First-principles data

Ru₃Ni intermetallic (space group #25), (001) biaxial strain, ε = +0.75% / CHGNet 0.3.0 (machine-learned potential) / average volume per atom 13 Å³ per atom
Cu₂MnGeS₄ (space group #121), (001) biaxial strain, ε∥ = +2%, ε⊥ = 0 / hybrid DFT (HSE06) / largest atomic spin magnetic moment 4.477 Bohr magnetons; vs measured: unstrained Cu2MnGeS4 (Pmn21): ordered moment = 4.3 μB (for Mn, neutron diffraction)
V2Co4PtGeSi4 (space group I4mm), at 10 GPa / PET-OMat-S (machine-learned potential) / average volume per atom 11 Å³ per atom
Ta₂V₃W intermetallic (space group #166), (112̄0) biaxial strain, ε = +1% / hybrid DFT (HSE06) / N(E) within ~0.2 eV of EF 0.277 states/eV per atom / energy difference ΔE with respect to the unstrained lattice 3.620 meV atom⁻¹ / ⟨σ∥⟩ (tension positive) 3.662 GPa
PbFCl-type bismuth oxybromide, (001) biaxial strain, ε = -4.5% / GW (G₀W₀@PBE) / E_onset (α = 10 μm⁻¹) 5.091 eV / reflectance at 589 nm 17.16 % / refractive index at 589 nm 2.414 / imaginary refractive index (589 nm) 0.000 / refractive index at 193 nm 3.078 / imaginary refractive index (193 nm) 1.898; vs measured: BiOBr (layered BiOBr, P4/nmm): refractive index = 2.2 (nanostructure, at 1550 nm, in the basal plane, spectral ellipsometry)
neptunium trifluoride (NpF₃) (space group #176) / PET-OMat-S+D3(BJ) (machine-learned potential) / single-crystal elastic constant C44 29.35 GPa / isotropic Poisson ratio (VRH) 0.334 / longitudinal wave velocity of the polycrystalline aggregate 3.085 km s⁻¹ / transverse elastic wave velocity in the polycrystal 1.539 km s⁻¹ / θD from elastic constants 204.8 K
barium cadmium phosphide (Ba₂CdP₂) (space group #36) / DFT (r2SCAN) / heat of formation -1.1 eV atom⁻¹
strontium silver antimonide (SrAgSb) (space group #187), fixed BaAgSb cell / DFT (r2SCAN) (remark: doubtful: the gap is so narrow that the bands may be crossed or inverted) / theoretical minimum direct energy gap 0.333 eV
Ga2CS (space group I-42d) / DFT (LDA) / heat of formation -0.2 eV atom⁻¹
copper tin antimonide (CuSnSb₂) (space group #122), (001) biaxial strain, ε∥ = +1.5%, ε⊥ = 0 / DFT (r2SCAN) / N(E) within ~0.2 eV of EF 0.522 states/eV per atom / energy difference ΔE with respect to the unstrained lattice 4.242 meV atom⁻¹ / ⟨σ∥⟩ (tension positive) 1.573 GPa
TaNbW2 (space group Fm-3m) / DFT (PBEsol) / K0 259 GPa
CaV₂O₂F₈ (space group #12), P = 1 GPa / r2SCAN+rVV10 / theoretical minimum direct energy gap 3.471 eV
Co₃Pd₂Pt₃ intermetallic (space group #156) / AM05 / N(E) within ~0.2 eV of EF 1.063 states/eV per atom / spin polarisation near the Fermi level -59.04 % / largest atomic spin magnetic moment 1.972 Bohr magnetons
In₃HfRh₈ intermetallic (space group #156) / PET-MAD-S 1.6 (machine-learned potential) (remark: without LO-TO splitting) / highest-frequency Γ mode without LO–TO splitting 307 1/cm
C₁₈H₁₀Cl₂O₂Se₂ (space group #2), P = 4 GPa / MACE-MPA-0+D3(BJ) (machine-learned potential) / average volume per atom 10 Å³ per atom
molybdenum nickel arsenide (Mo₂NiAs) (space group #11) / vdW-DF-cx / N(E) within ~0.2 eV of EF 0.572 states/eV per atom
IrCo₅ intermetallic (space group #189) / hybrid DFT (HSE06) (remark: doubtful: it relaxed to a cell whose proportions differ from the given one's by over 8%) / average volume per atom 12 Å³ per atom
ordered Be₃Cd₀.₅Hg₀.₅Se₄ (space group #216), fixed Be₆CdHgS₈ cell / TPSSh / theoretical minimum direct energy gap 2.836 eV / 50th-percentile optical transition energy 7.225 eV
TaMo₂S₃Se₃ (space group #8), (001) biaxial strain, ε = +1.5% / DFT (LDA) / N(E) within ~0.2 eV of EF 0.350 states/eV per atom
yttrium silver silicide (Y₂Ag₅Si₂) (space group #123) / DFT (PBEsol) / heat of formation -0.3 eV atom⁻¹
C4H4N8O2 (space group P21/c), at 3 GPa / r2SCAN+D3(BJ) (remark: without LO-TO splitting) / highest-frequency Γ mode without LO–TO splitting 3367 1/cm
FePt₄Zn intermetallic (space group #123), (001) biaxial strain, ε = -4.5% / SCAN+rVV10 / magnetization M 0.6 Bohr magnetons per atom
SnSSe (space group P63mc) / DFT (r2SCAN) / orientationally averaged effective hole mass (harmonic average) 0.705 m_e
Fe₃Co₂PdNi₆ intermetallic (space group #6) / PET-OMat-S (machine-learned potential) / K0 173 GPa
Ga₄Al₂As₃Sb₃ (space group #156), (0001) biaxial strain, ε = +3% / MACE-MPA-0 (machine-learned potential) / energy difference ΔE with respect to the unstrained lattice 15.90 meV atom⁻¹ / ⟨σ∥⟩ (tension positive) 3.049 GPa
Sr₂CoAl intermetallic (space group #160) / hybrid DFT (HSE06) / average volume per atom 32 Å³ per atom
Ba3Ti2O7 (space group Imm2), -3% biaxial strain in the (010) plane, other dimensions held / SG4 / CBM effective mass 0.58 m_e
CuSnGeO₅ (space group #15) / SevenNet-l3i5 (machine-learned potential) / softest optical mode frequency at q = 0 (negative if unstable) 41.75 1/cm
Cu₄FeSi₂S₇ (space group #5) / DFT (r2SCAN) (remark: not the ground state) / CBM effective mass 3.67 m_e
MnCu₅ intermetallic (space group #65) / DFT (PBEsol) / heat of formation 0.1 eV atom⁻¹
cesium mercury sulfide (Cs₂Hg₂S₃) (space group #12) / HLE17 / theoretical bandgap energy 1.2 eV
Ag₄IrPtNi₂Al₈ (space group #42) / DFT (r2SCAN) / N(E) within ~0.4 eV of EF 0.286 states/eV per atom